- Hf₂CaTeO₈ (Cmmm, No. 65): r2SCAN meta-GGA electron Fröhlich parameter αe 2.49, electron polaron binding energy 185 meV, electron effective mass including polaronic renormalisation 1.4 m_0, valence-band Fröhlich constant 4.06, hole-polaron binding energy Eb 308 meV, polaronic hole mass 6.0 m_0
- zinc fluoborate (C2/c, No. 15): r2SCAN+rVV10 specific heat capacity at constant volume cV (T = 298 K) 0.788 J/(g K)
- PdAlCrO6 (P42nm), at 600 K: r2SCAN meta-GGA phonon frequency below which 50% of the heat is carried for a grain size of 100 nm 128 1/cm, phonon frequency below which 90% of the heat is carried for a grain size of 100 nm 303 1/cm
- barylite-2O Be₂BaSi₂O₇: r2SCAN meta-GGA specific heat capacity at constant volume cV (T = 298 K) 0.563 J/(g K)
- BaY2PtO5 (P4/mbm), at 600 K: r2SCAN meta-GGA intragranular κ_lat along the a axis (grain size 100 nm) 1.6 W m⁻¹ K⁻¹, κL along b in a single 100 nm grain 1.6 W m⁻¹ K⁻¹, intragrain lattice thermal conductivity along c for a grain size of 100 nm 2.2 W m⁻¹ K⁻¹
- Ba2BiSbO6 (C2/m): r2SCAN meta-GGA formation enthalpy -2.24 eV/atom
- Ag2HgSiS4 (I-42m): r2SCAN+SOC (remark: The undoped crystal's own electrons and holes change the coefficient by 10 μV/K or more up to 10¹⁹ per cm³ at 900 K, and the second set's often at heavier doping and lower temperature too. Those values hang on the gap, and on giving electrons and holes the same relaxation time. r2SCAN usually makes a gap too narrow. HSE06 gives these bands a gap of 1.53 eV) Seebeck coefficient at zero doping and 600 K with 1/τ(E) ∝ DOS(E) -652 uV/K, Seebeck coefficient at zero doping and 900 K with 1/τ(E) ∝ DOS(E) -428 uV/K
- BeNd₂BaO₅ (P2₁/c, No. 14): r2SCAN meta-GGA first-neighbor distance r(Be–O) 1.62 Å, first-neighbor distance r(Nd–O) 2.37 Å, first-neighbor distance r(Ba–O) 2.69 Å
- beta-AuSe (C2/m): r2SCAN+rVV10 formation enthalpy -0.09 eV/atom; vs experimental value: formation enthalpy -7.95 kJ/mol (powder, 298.15 K, Knudsen effusion vapour pressure)
- AlTa₃C₂ (P6₃/mmc, No. 194): HSE06+SOC intrinsic Seebeck coefficient along the a axis at 300 K -31 uV/K, intrinsic Seebeck coefficient along the a axis at 600 K -28 uV/K, intrinsic Seebeck coefficient along the a axis at 900 K -25 uV/K
- SmKP₄O₁₂ (C2/c, No. 15), calculated at 300 K: r2SCAN meta-GGA phonon frequency below which 50% of the heat is carried for a grain size of 100 nm 63 1/cm, phonon frequency below which 90% of the heat is carried for a grain size of 100 nm 484 1/cm
- SnNaP (P6₃mc, No. 186): r2SCAN meta-GGA (remark: signs depend on the cell's orientation) second-harmonic generation coefficient d33 -29.6 pm/V, second-harmonic generation coefficient d31 11.4 pm/V
- UNa₂Te₂O₁₀ (C2/m, No. 12), hole transport: r2SCAN+SOC (remark: The holes are so heavy that they may hop rather than move in bands, which the calculation assumes) thermoelectric power at 300 K and a carrier density of 1e+18 cm⁻³ 734 uV/K, thermoelectric power at 300 K and a carrier density of 1e+19 cm⁻³ 536 uV/K, thermoelectric power at 300 K and a carrier density of 1e+20 cm⁻³ 338 uV/K, thermoelectric power at 300 K and a carrier density of 1e+21 cm⁻³ 154 uV/K
- InScMnS₄ (Imma, No. 74), calculated at 300 K: r2SCAN meta-GGA third-order anharmonic force in classically sampled thermal configurations as a percent of the harmonic force 21, percent 4-phonon contribution to τ⁻¹ of heat-carrying phonons 9, 100 × κC/(κP + κC) 5
- Mg₂₃La₆P (Fm3̄m, No. 225): r2SCAN meta-GGA electron-phonon interaction constant λel-ph 0.50, relative contribution of the three lowest phonon branches to λ 28 %, Tc 0.79 K, anisotropic superconducting transition temperature 0.81 K, superconducting transition temperature from the McMillan formula 0.96 K, Allen-Dynes superconducting critical temperature 0.99 K
- CuGaI4 (I-4), holes: HSE06+SOC thermoelectric power at 900 K and a carrier density of 1e+18 cm⁻³ 701 uV/K, thermoelectric power at 900 K and a carrier density of 1e+19 cm⁻³ 503 uV/K, thermoelectric power at 900 K and a carrier density of 1e+20 cm⁻³ 308 uV/K, thermoelectric power at 900 K and a carrier density of 1e+21 cm⁻³ 132 uV/K